Computed values

Compound & Space group & Case & Theory & Remark & Result & experiment \\
\hline
tetragonal In2Ga2Al3P7 & I-4m2 & [001] axis strained uniaxially by -2% & SevenNet-l3i5 (machine-learned potential) & - & volume 22 Å³/atom & - \\
rhombohedral rubidium hexafluoroarsenate & R-3 & [0001] axis strained uniaxially by -1.6% & GGA-PBE & doubtful & lattice constant c 15.30 Å & - \\
Th2S3-type titanium(III) oxide & - & (001) plane strained biaxially by +3% & GFN1-xTB (tight binding) & - & volume 9 Å³/atom & unstrained Ti2O3 (R-3c): volume = 10.44 Å³/atom (diffraction) \\
tetragonal molybdenum monoboride & - & (100) plane strained biaxially by +3% & PET-OMAD-S (machine-learned potential) & - & volume 11 Å³/atom & unstrained MoB (I41/amd): volume = 10.23 Å³/atom (diffraction) \\
tetragonal ZnSnO2 & P4mm & - & GLLB-SC & - & mean electron mass 0.34 m_e & - \\
ZrGeO4 & I-4m2 & at 2 GPa & GGA-PBEsol & - & lowest optical phonon at the zone centre (negative if imaginary) 156.2 cm⁻¹; mean electronic relative permittivity 4.399; long-wavelength refractive index (mean over directions) 2.097; birefringence (extraordinary less ordinary index) 0.021 & - \\
indium monotelluride & - & 2D sheet & LDA & - & ionization energy 5.6 eV & - \\
orthorhombic CaAl2HfO6 & Imm2 & - & GGA-PBEsol & - & volume 10 Å³/atom & - \\
LiAlTe2 & I-42d & - & GGA-PBEsol & - & density 4.074 g/cm³; mean distance to the nearest neighbour 2.650 Å; lattice constant a 6.334 Å; lattice constant c 11.75 Å; mean distance from the Al site to its 4 nearest neighbours 2.621 Å & a = 6.351, c = 11.691 Å \\
CoNi2Cu & R3m & +1.2% uniaxial strain along [11-20] & GGA-PBE & - & lattice constant a 2.496 Å; lattice constant c 24.68 Å; density 8.904 g/cm³; mean distance to the nearest neighbour 2.477 Å; shortest distance from Ni to its first shell of neighbours 2.458 Å; longest distance from Ni to its first shell of neighbours 2.539 Å & - \\
rhombohedral H2HfMoO6 & R-3 & - & GGA-PBE & - & mean electron mass 0.68 m_e & - \\
orthorhombic Pb2CuO3 & Immm & - & GGA-PBEsol & - & density 9.847 g/cm³; mean distance to the nearest neighbour 2.145 Å; lattice constant a 3.477 Å; lattice constant b 3.944 Å; lattice constant c 12.94 Å; mean distance from the Pb site to its 7 nearest neighbours 2.619 Å & - \\